Calculated properties

Q: What does rVV10 give for 2H-TaS2 (P63/mmc) (+3% uniaxial strain along [1-100], other dimensions held) (remark: without LO-TO splitting)?
A: The highest Γ-point phonon frequency is 379 cm-1.
When unstrained TaS2 (2H, P63/mmc) is measured, the highest zone-centre phonon is 400 cm⁻¹ (Raman spectroscopy).

Task: estimate the DFT-PBEsol result for LiHfPdAl (F-43m) (remark: without LO-TO splitting).
Answer: highest Γ-point phonon frequency 418 cm-1

Task: estimate the MACE-MPA-0 (machine-learned potential) result for monoclinic AgTeO₃ (#11) (remark: without LO-TO splitting).
Answer: highest Γ-point phonon frequency 716 cm-1

Q: What does DFT-PBEsol give for orthorhombic TiRhAl₄ intermetallic (#65) (remark: without LO-TO splitting)?
A: The highest Γ-point phonon frequency is 410 cm-1.

Task: estimate the DFT-PBEsol result for rhombohedral lead cadmium selenide PbCdSe₂ (#166) (+1% strain applied along the [0001] axis) (remark: without LO-TO splitting).
Answer: highest Γ-point phonon frequency 152 cm-1

Q: What does HISS give for triclinic ZnSiO₃ (#2) (remark: without LO-TO splitting)?
A: The highest Γ-point phonon frequency is 1008 cm-1.

Task: estimate the Stillinger-Weber (force field) result for ZnTe (P6422) (+1.5% uniaxial strain along [0001]) (remark: doubtful: it relaxed to a cell whose proportions differ from the given one's by over 8%; without LO-TO splitting).
Answer: highest Γ-point phonon frequency 236 cm-1
In experiments on unstrained ZnTe (zinc blende, F-43m), the highest zone-centre phonon is 177 cm⁻¹ (single crystal, 300 K, off-resonance Raman).

Task: estimate the DFT-HSE06 result for cubic TiRhCuGa intermetallic (#216) (remark: without LO-TO splitting).
Answer: highest Γ-point phonon frequency 246 cm-1